trigonal CaMn₂As₂ in P3̄m1, No. 164 | PBE | lattice constant a 4.159 angstrom | unit-cell parameter c 6.963 angstrom | ρ 4.773 g/cm^3 | mean nearest-neighbour distance 2.556 angstrom | minimum first-shell coordination distance d_min of Ca 3.022 angstrom | largest Ca–ligand distance in the first coordination shell 3.022 angstrom [experiment: a = 4.239, c = 7.027 Å (X-ray diffraction)]
orthorhombic Fe₂CoPtNi₈ in Amm2, No. 38, -3.6% uniaxial strain along [001] | PBEsol | lattice constant a 3.607 angstrom | unit-cell parameter b 4.978 angstrom | unit-cell parameter c 14.43 angstrom | ρ 10.71 g/cm^3 | mean nearest-neighbour distance 2.367 angstrom | minimum first-shell coordination distance d_min of Pt 2.464 angstrom
PdCuAuSn in Pmm2, -1.2% biaxial strain in the (100) plane | r2SCAN | lattice constant a 4.573 angstrom | unit-cell parameter b 5.918 angstrom | unit-cell parameter c 4.794 angstrom | ρ 12.43 g/cm^3 | mean nearest-neighbour distance 2.735 angstrom | minimum first-shell coordination distance d_min of Pd 2.726 angstrom
cubic Sr₂TiFeO₆ in Fm3̄m, No. 225 | r2SCAN | lattice constant a 7.687 angstrom | ρ 5.483 g/cm^3 | mean nearest-neighbour distance 2.062 angstrom | minimum first-shell coordination distance d_min of O 1.890 angstrom | largest O–ligand distance in the first coordination shell 1.953 angstrom
orthorhombic V₂SeS in Pmmn, No. 59, -0.8% biaxial strain in the (010) plane | PBEsol | lattice constant a 3.183 angstrom | unit-cell parameter b 6.167 angstrom | unit-cell parameter c 5.678 angstrom | ρ 6.344 g/cm^3 | mean nearest-neighbour distance 2.346 angstrom | minimum first-shell coordination distance d_min of S 2.285 angstrom
orthorhombic Sc₂PbS₄ in Pnma, No. 62, +1.2% biaxial strain in the (001) plane | PBEsol | lattice constant a 11.72 angstrom | unit-cell parameter b 3.773 angstrom | unit-cell parameter c 13.46 angstrom | ρ 4.748 g/cm^3 | mean nearest-neighbour distance 2.617 angstrom | minimum first-shell coordination distance d_min of S 2.519 angstrom [experiment: Sc2PbS4 (Pnma): a = 11.659, b = 3.753, c = 13.693 Å (diffraction, on the paper's own axes); unstrained Sc2PbS4 (orthorhombic): density 4.711 g/cm³ (X-ray density)]
trigonal Mg₃Zn₅S₇Se in P3m1, No. 156 | PBEsol | lattice constant a 3.886 angstrom | unit-cell parameter c 25.48 angstrom | ρ 3.505 g/cm^3 | mean nearest-neighbour distance 2.356 angstrom | minimum first-shell coordination distance d_min of Mg 2.403 angstrom | largest Mg–ligand distance in the first coordination shell 2.452 angstrom
monoclinic RuNiSi₂ in P2₁, No. 4 | PBEsol | lattice constant a 4.560 angstrom | unit-cell parameter b 4.602 angstrom | unit-cell parameter c 4.560 angstrom | ρ 7.494 g/cm^3 | mean nearest-neighbour distance 2.367 angstrom | conventional-cell β 90.03 degrees
PrFe2F8 in Fmm2 | PBE+U | lattice constant a 7.067 angstrom | unit-cell parameter b 7.088 angstrom | unit-cell parameter c 11.89 angstrom
orthorhombic ZrNiSi₂ in Pmn2₁, No. 31, +0.75% biaxial strain in the (100) plane | PBEsol | lattice constant a 3.825 angstrom | unit-cell parameter b 5.687 angstrom | unit-cell parameter c 5.216 angstrom | ρ 6.033 g/cm^3 | mean nearest-neighbour distance 2.444 angstrom | minimum first-shell coordination distance d_min of Zr 2.709 angstrom
trigonal In₂Ga₂Se₃Te in P3m1, No. 156, -3% biaxial strain in the (0001) plane | PBE+D3(BJ) | lattice constant a 3.849 angstrom | unit-cell parameter c 16.80 angstrom | ρ 5.655 g/cm^3 | mean nearest-neighbour distance 2.578 angstrom | minimum first-shell coordination distance d_min of Ga 2.503 angstrom | largest Ga–ligand distance in the first coordination shell 2.614 angstrom
orthorhombic WMoN₂ in Pmma, No. 51, +2% uniaxial strain along [010] | r2SCAN | lattice constant a 5.706 angstrom | unit-cell parameter b 2.904 angstrom | unit-cell parameter c 4.907 angstrom | ρ 12.57 g/cm^3 | mean nearest-neighbour distance 2.176 angstrom | minimum first-shell coordination distance d_min of Mo 2.197 angstrom
orthorhombic HfZrO₄ in Pmmn, No. 59, +0.8% uniaxial strain along [001] | PBE | lattice constant a 3.602 angstrom | unit-cell parameter b 3.603 angstrom | unit-cell parameter c 10.59 angstrom | ρ 8.060 g/cm^3 | mean nearest-neighbour distance 2.068 angstrom | minimum first-shell coordination distance d_min of Zr 2.073 angstrom
Ca2MgPbGe2 in P-4m2, +1.2% biaxial strain in the (110) plane | PBE | lattice constant a 5.062 angstrom | unit-cell parameter c 6.897 angstrom | ρ 4.294 g/cm^3 | mean nearest-neighbour distance 3.054 angstrom | minimum first-shell coordination distance d_min of Ca 3.090 angstrom | largest Ca–ligand distance in the first coordination shell 3.612 angstrom
tetragonal La₃Sc₃Tl₂C₂ in P4̄m2, No. 115 | PBEsol | lattice constant a 4.803 angstrom | unit-cell parameter c 9.817 angstrom | ρ 7.218 g/cm^3 | mean nearest-neighbour distance 2.555 angstrom | minimum first-shell coordination distance d_min of Tl 3.238 angstrom | largest Tl–ligand distance in the first coordination shell 3.640 angstrom
orthorhombic MgTl₂NiF₇ in Imma, No. 74 | PBE+U | lattice constant a 7.411 angstrom | unit-cell parameter b 11.04 angstrom | unit-cell parameter c 8.004 angstrom
tetragonal Fe₂PtPd in P4/mmm, No. 123, spins alternating (001) planes | PBE | lattice constant a 2.752 angstrom | unit-cell parameter c 7.345 angstrom | ρ 12.34 g/cm^3 | mean nearest-neighbour distance 2.674 angstrom
trigonal MgSnN₂ in P3m1, No. 156, +0.8% biaxial strain in the (11-20) plane | PBE | lattice constant a 3.469 angstrom | unit-cell parameter c 5.641 angstrom | ρ 4.865 g/cm^3 | mean nearest-neighbour distance 2.070 angstrom | minimum first-shell coordination distance d_min of N 2.015 angstrom | largest N–ligand distance in the first coordination shell 2.180 angstrom
La2PbSnO6 in I4/m | PBE | lattice constant a 6.111 angstrom | unit-cell parameter c 8.538 angstrom | ρ 7.288 g/cm^3 | mean nearest-neighbour distance 2.177 angstrom
triclinic NaNiOF₂ in P1̄, No. 2 | PBE+U | lattice constant a 7.606 angstrom | unit-cell parameter b 7.761 angstrom | unit-cell parameter c 9.992 angstrom
monoclinic Hf₂Ti₆CN₃ in C2/m, No. 12, -1.5% uniaxial strain along [100] | r2SCAN | lattice constant a 9.987 angstrom | unit-cell parameter b 6.236 angstrom | unit-cell parameter c 5.104 angstrom | ρ 7.301 g/cm^3 | mean nearest-neighbour distance 2.110 angstrom | minimum first-shell coordination distance d_min of Ti 2.088 angstrom
orthorhombic CdHgZnTe₃ in Imm2, No. 44, +1.5% biaxial strain in the (001) plane | r2SCAN | lattice constant a 4.587 angstrom | unit-cell parameter b 4.596 angstrom | unit-cell parameter c 18.98 angstrom | ρ 6.319 g/cm^3 | mean nearest-neighbour distance 2.763 angstrom | minimum first-shell coordination distance d_min of Te 2.692 angstrom
CuAu-type InGaAs₂ | PBE | lattice constant a 4.212 angstrom | unit-cell parameter c 6.000 angstrom | ρ 5.217 g/cm^3 | mean nearest-neighbour distance 2.554 angstrom
zincblende SiGe, at 4 GPa | LDA | lattice constant a 5.418 angstrom | ρ 4.205 g/cm^3 | mean nearest-neighbour distance 2.346 angstrom | minimum first-shell coordination distance d_min of Si 2.346 angstrom | largest Si–ligand distance in the first coordination shell 2.346 angstrom | ΔV/V0 -4.173 %
EuAg4In8 in Fmmm | PBE+U | lattice constant a 5.925 angstrom | unit-cell parameter b 14.40 angstrom | unit-cell parameter c 14.52 angstrom
hexagonal WMo₃S₈ in P6̄m2, No. 187, +0.75% uniaxial strain along [11-20] | PBE+D3(BJ) | lattice constant a 3.151 angstrom | unit-cell parameter c 24.14 angstrom | ρ 5.796 g/cm^3 | mean nearest-neighbour distance 2.399 angstrom | minimum first-shell coordination distance d_min of W 2.404 angstrom | largest W–ligand distance in the first coordination shell 2.411 angstrom
rhombohedral Sr₂Mn₁₄In₃ in R3̄, No. 148 | PBE | lattice constant a 9.151 angstrom | unit-cell parameter c 13.94 angstrom
monoclinic Pb₂Sn₈Se₅Te₅ in Cm, No. 8, -0.8% biaxial strain in the (001) plane | r2SCAN | lattice constant a 31.75 angstrom | unit-cell parameter b 4.357 angstrom | unit-cell parameter c 9.024 angstrom | ρ 6.471 g/cm^3 | mean nearest-neighbour distance 2.935 angstrom | minimum first-shell coordination distance d_min of Se 2.803 angstrom
orthorhombic AsNbO₄ in Pmn2₁, No. 31, +1.2% uniaxial strain along [001] | PBE+D3(BJ) | lattice constant a 3.931 angstrom | unit-cell parameter b 7.260 angstrom | unit-cell parameter c 6.311 angstrom | ρ 4.275 g/cm^3 | mean nearest-neighbour distance 1.854 angstrom | minimum first-shell coordination distance d_min of O 1.759 angstrom
NaVS2 in C2/m, +1.5% biaxial strain in the (001) plane | PBEsol | lattice constant a 6.067 angstrom | unit-cell parameter b 3.480 angstrom | unit-cell parameter c 6.873 angstrom | ρ 3.306 g/cm^3 | mean nearest-neighbour distance 2.513 angstrom | minimum first-shell coordination distance d_min of S 2.419 angstrom
monoclinic CrMnV₂O₈ in C2/m, No. 12, -1% biaxial strain in the (001) plane | LDA | lattice constant a 7.982 angstrom | unit-cell parameter b 5.452 angstrom | unit-cell parameter c 6.028 angstrom | ρ 4.265 g/cm^3 | mean nearest-neighbour distance 1.733 angstrom | minimum first-shell coordination distance d_min of Cr 1.881 angstrom
tetragonal HfTeF₂ in P4/mmm, No. 123, -1% biaxial strain in the (001) plane | PBEsol (remark: doubtful) | lattice constant a 4.063 angstrom